Computed values

DFT (PBEsol) gives GaAl2B2N5 [Imm2, orthorhombic] (remark: doubtful) a hole effective mass (harmonic mean over directions) of 0.688 mₑ.
HSE06 hybrid DFT gives CaTiO3 [R-3, rhombohedral] a theoretical energy band gap of 5.4 eV. Measurements on CaTiO3 (orthorhombic perovskite, Pnma) find a band gap of 3.5 eV.